- orthorhombic PtGe, +1.5% biaxial strain in the (100) plane: r²SCAN+SOC volume 16.6 Å³ per atom; vs experimental value: unstrained PtGe (Pnma): volume 16.14 Å³/atom (diffraction)
- BiInTe2 in R3m, no. 160: PBEsol elastic constant C44 20.86 GPa, Poisson's ratio (Hill average) 0.290, longitudinal speed of sound in a polycrystal 2.663 km/s, transverse speed of sound in a polycrystal 1.448 km/s, elastic Debye temperature 149.7 K
- AuLaO2 in R-3m, no. 166: HSE06 (remark: without LO-TO splitting) highest zone-center phonon 641 cm⁻¹
- Ti3Nb2HfN6 in P312, no. 149: r2SCAN formation energy -1.43 eV per atom
- CsH2SI in Pmma, no. 51: r2SCAN formation energy -0.85 eV per atom
- Co2RhAl in P4/mmm: HISS theoretical band gap 0.00 eV
- Be2CdHgTe4 in I-4: r2SCAN volume 28.2 Å³ per atom
- Pd2AuLa in R3m, no. 160: BLYP (remark: doubtful: it includes the strain energy of another functional's geometry) formation energy -0.68 eV per atom